DFT results

compound & symmetry & system & method & volume [Å³ per atom] & lab value \\
\hline
Cu7Sn6Bi2 & P-3m1, #164 & - & r²SCAN & 20 & - \\
grossular (Ca3Al2Si3O12) & - & - & r²SCAN & 10 & volume = 10.40 Å³/atom (298 K, diffraction) \\
GaNb4Se9 & P3m1 & - & r2SCAN+rVV10 & 30 & - \\
Ca7YCr7SiO32 & I222, #23 & - & r2SCAN+U & 13 & - \\
Cu3Sn4I & R-3m, #166 & - & r2SCAN+rVV10 & 22 & - \\
Mg2BiI & P3m1 & - & r2SCAN+rVV10 & 32 & - \\
SnNb2O7 & C2/c, #15 & - & r²SCAN & 12 & - \\
CaHf2N3 & Fddd, #70 & - & r²SCAN & 12 & - \\
Ca2SnSe3 & P-3m1, #164 & - & r²SCAN & 27 & - \\
FePtB & Cmcm, #63 & - & r²SCAN & 11 & - \\
Ca2ZnMn2(CN2)5 & C2/m, #12 & - & r2SCANh & 12 & - \\
LiNbO3-type ZnTiO3 & - & - & HSE06 & 10 & - \\
BeSc2Te4 & Fd-3m, #227 & - & r2SCAN+rVV10 & 28 & - \\
NaCuI2 & P3m1, #156 & - & r²SCAN & 31 & - \\
LaInSb & C2/m, #12 & spin-unpolarized & r2SCAN+rVV10 & 32 & - \\
Pb4Al6O13 & I-43m, #217 & - & r²SCAN & 16 & - \\
La4Sb3Te & Pmmm, #47 & - & r2SCAN+rVV10 & 35 & - \\
W3Mo6Se4S38 & C2, #5 & - & HSE06+D3 & 23 & - \\
La16SmIr15O48 & P-1, #2 & - & r2SCANh & 13 & - \\
Li3CuMo2O8 & R3, #146 & - & r2SCAN+U & 14 & - \\
ScGe & Cmcm, #63 & - & r²SCAN & 20 & - \\
Sr4Hf3Si(BO3)8 & P-1 & - & r2SCAN+rVV10 & 11 & - \\
NaLi3TiTeSe3 & Pnma, #62 & - & r2SCAN+rVV10 & 25 & - \\
Mg2CdH6 & P42/mnm, #136 & - & HSEsol & 10 & - \\
CaPrAlO4 & I4mm & - & r²SCAN & 12 & - \\
EuY2Sc2HfO8(O2)2 & Cm, #8 & - & r²SCAN & 12 & - \\
Rh2O3(II)-type Al2O3 & - & - & r²SCAN & 8 & Al2O3 (R-3c): volume = 8.49 Å³/atom (diffraction) \\
Cs2PtTe2S & P21/m & - & r2SCAN+rVV10 & 35 & - \\
Ca11Co8PdGe12O48 & C2, #5 & - & r2SCAN+U & 12 & - \\
Li4CdGe2Te3Se4 & C2, #5 & - & r2SCAN+rVV10 & 26 & - \\
Ba2AlHF6 & Pnma, #62 & - & r2SCAN+rVV10 & 17 & - \\
CaRuAl2 & Cmcm, #63 & - & r²SCAN & 20 & - \\